Calculated properties

Formula, Symmetry, System, Functional, Computed band gap [eV], experiment
AuGeAs2, C2/m, +1% biaxial strain in the (100) plane, r²SCAN+SOC, 0.00, -
MgBa2SeO6, Fm-3m, -, M06, 3.62, -
Sr2GeSe3, P-3m1, at the lattice parameters of Sr2SnSe3, HSE06, 2.14, -
NaCl-type NaBr, -, -, PBEsol, 4.06, band gap = 7.4 eV
ZnCd5SeS3Te2, Cm, -3% biaxial (010) strain at constant perpendicular cell length, LDA, 0.45, -
AgInAt4, I-4, -, HSE06, 2.15, -
CaO, P63/mmc, -, B1WC, 4.62, "CaO (rocksalt, Fm-3m): band gap = 6.9 eV"
Zr2Mo2C3, R-3m, -, HISS, 0.00, -
In2LiPd, Fm-3m, -, r²SCAN, 0.00, -
InSb-I, -, +1.2% uniaxial deformation along [110], WC, 0.00, unstrained InSb (F-43m): band gap = 0.16 eV
NiPd2Hf, I4/mmm, -, HSE06, 0.00, -
FeLaF6, Fm-3m, +1.6% biaxial (110) strain at constant perpendicular cell length, HSE06, 5.21, -